Computed values

Task: estimate the PBE+D3 result for a neutral Ag vacancy in Na3Ag2Cl5 (Immm) (30-atom cell) (remark: doubtful).
Answer: total magnetic moment per cell 1 μ_B

Q: What does r²SCAN+D4 give for the (100) surface of KAgTe (P4/nmm) (14.2 Å film)?
A: The ionisation energy is 3.65 eV.

Task: estimate the PBEsol result for a (010) slab of orthorhombic FeCoNi (Imm2, orthorhombic) (film thickness 3.5 Å).
Answer: E_vac − EF 4.77 eV

Task: estimate the PBEsol result for a freestanding sheet of In3Al2GaSe6 (remark: doubtful).
Answer: ionisation energy 6.07 eV

Task: estimate the PBEsol result for a neutral vacant silicon site in tetragonal ordered MgSn0.5Si0.5N2 (I-4, tetragonal) (40-atom simulation cell, with respect to the elemental phases).
Answer: ΔEf 12.14 eV

Q: What does LDA give for bismuth substituting for silicon in tetragonal ordered Ge0.8Si0.2 (I-4m2, tetragonal) (1-in-6 replacement) (remark: doubtful: it includes the strain energy of another functional's geometry)?
A: The ΔE_sub is 1.27 eV.

Task: estimate the PBE+D3(BJ) result for rhombohedral TiZrPTe2 (R3m, rhombohedral).
Answer: formation energy from the elements -1.05 eV per atom

Experimentally, BaZr0.5Ti0.5O3 (alloy, Pm-3m) has a band gap of 3.3 eV (diffuse reflectance).
Q: What does r²SCAN give for tetragonal ordered BaZr0.5Ti0.5O3 (P4/mmm, tetragonal)?
A: The calculated electronic band gap is 2.67 eV.

In the lab, SiO2 (amorphous, quartz glass) shows a static permittivity of 3.8.
Q: What does r²SCAN+D3(BJ)-ATM give for triclinic SiO2 (P1, triclinic)?
A: The static dielectric constant κ is 3.3.

Task: estimate the MACE-MPA-0 (machine-learned potential) result for W substituting for Nb in Ta2NbN3 (P-62m) (1 in 6).
Answer: ΔE_sub 1.81 eV

In experiments on NiGe (Pnma), the volume is 13.40 Å³/atom (diffraction).
Q: What does PET-OMat-S (machine-learned potential) give for NiGe (Pmmn)?
A: The atomic volume is 13.3 Å^3/atom.

Q: What does AM05 give for a neutral vacant niobium site in ilmenite-type NaNbO3 (40 atoms per supercell)?
A: The total magnetic moment per cell is 5 μ_B and the max. atomic spin moment ms is 0.993 μ_B.

Task: estimate the HSE06 result for Ge3Si11 (Cm).
Answer: calculated largest gap near EF 1.012 eV and calculated HOMO-LUMO energy gap ΔEHL 1.012 eV

Q: What does PBE give for a (11-20) slab of hexagonal CrP (P6_3/mmc, hexagonal) (film thickness 6.0 Å) (remark: doubtful)?
A: The N(E) within ~0.2 eV of EF is 0.997 states/eV per atom.

Q: What does AM05 give for a neutral vacant zirconium site (6-fold site) in eta-Zr4Ru2N (28 atoms per supercell)?
A: The calculated HOMO-LUMO energy gap ΔEHL is 0.000 eV.

Q: What does HSE06@PBE give for the (100) surface of NaAg2SbS4 (I-42m) (12.1 Å film)?
A: The ionisation energy is 6.16 eV.

Task: estimate the PBEsol result for a neutral N vacancy (next to 1 In and 5 Sc) in YSc3InN5 (Cm) (30-atom cell, from the pure elements) (remark: doubtful: it includes the strain energy of another functional's geometry).
Answer: ΔEf 2.98 eV

Q: What does PBE give for a (110) slab of zinc blende CdSe (F-43m, cubic) (film thickness 8.6 Å)?
A: The surface energy σ is 0.27 J m-2.

Task: estimate the PBE result for WGeSi (C2/m).
Answer: shortest interatomic contact 2.609 Å

Task: estimate the r²SCAN+SOC result for a (001) slab of cubic ReSTe (F-43m, cubic) (film thickness 15.0 Å) (remark: doubtful: it includes the strain energy of another functional's geometry).
Answer: surface energy σ 0.53 J m-2

Q: What does LDA give for a (11-20)-cut slab of CdS (~8 Å thick, outermost S replaced by Te)?
A: The ionisation energy is 5.87 eV.

In the lab, HgSe (F-43m) shows a volume of 28.15 Å³/atom (diffraction).
Q: What does PBEsol give for zinc-blende HgSe (F-43m)?
A: The atomic volume is 29.0 Å^3/atom.

Task: estimate the PBE result for a (100) film of CeFeSi (about 8 Å thick (on the ordered crystal's own axes)) (remark: doubtful: the average over energy may be far from the value at the Fermi level itself, and can even change the other way).
Answer: N(E) within ~0.2 eV of EF 1.234 states/eV per atom

Q: What does LDA give for a (100) slab of tetragonal CaPd2Ge2 (I4/mmm, tetragonal) (film thickness 4.4 Å)?
A: The N(E) within ~0.2 eV of EF is 0.739 states/eV per atom.